Simulation summary

C7H7NO3S [P-1]; HSE06+D3; calculated min. direct gap: 3.064 eV
C3H12GaN [R3m], at 2 GPa; r2SCAN+D4; calculated min. direct gap: 6.164 eV
C6H14P4O4Te2 [P-1], (001) plane strained biaxially by +2.4%; DD-r2SCANH; calculated min. direct gap: 1.858 eV
Cu2GeSe3 [Cc]; hybrid DFT (HSE06); calculated min. direct gap: 0.480 eV; vs lab value: band gap 0.81 eV (300 K, optical absorption edge)
magnesium gallium fluoride (MgGaF5) [C2/c], (100) plane strained biaxially by -3.6%; GW (G0W0@HSE06); calculated min. direct gap: 10.91 eV
double perovskite Br6Cs2NaY, under biaxial strain of +1.6% in the (001) plane, other dimensions fixed; rSCAN; calculated min. direct gap: 4.697 eV
Sr2TeSeV4O16 [C2/m], at 6 GPa; hybrid DFT (HSE06); calculated min. direct gap: 2.125 eV
C8H4Cl2N2 [C2/c], at 4 GPa; TASK; calculated min. direct gap: 2.757 eV
antifluorite CMg2, (001) plane strained biaxially by -2.25%; PBEsol+D3(BJ); calculated min. direct gap: 1.966 eV
rutile O2Sn; HSE12s; calculated min. direct gap: 3.349 eV; vs lab value: band gap 3.59 eV
C8H10N2O6 [P1], uniaxially strained by -1.2% along [100]; DFT-LDA; calculated min. direct gap: 2.608 eV
cesium hydride (CsH) [Pm-3m], (111) plane strained biaxially by +1%; GW (G0W0@PBE); calculated min. direct gap: 4.429 eV; vs lab value: CsH (Fm-3m): band gap 4.4 eV (at zero pressure)
Ag2GeSiTe4 [Fmm2], uniaxially strained by +2% along [001]; HSE12s; calculated min. direct gap: 0.647 eV
BH2N [P43212]; HISS; calculated min. direct gap: 7.314 eV; harmonic mean of the directional hole effective masses: 4.755 m_e
thallium indium iodide (TlIn4I5) [R-3m]; DFT (r2SCAN); calculated min. direct gap: 1.609 eV
cesium aluminum telluride (CsAlTe2) [Ama2]; DFT (r2SCAN); calculated min. direct gap: 2.678 eV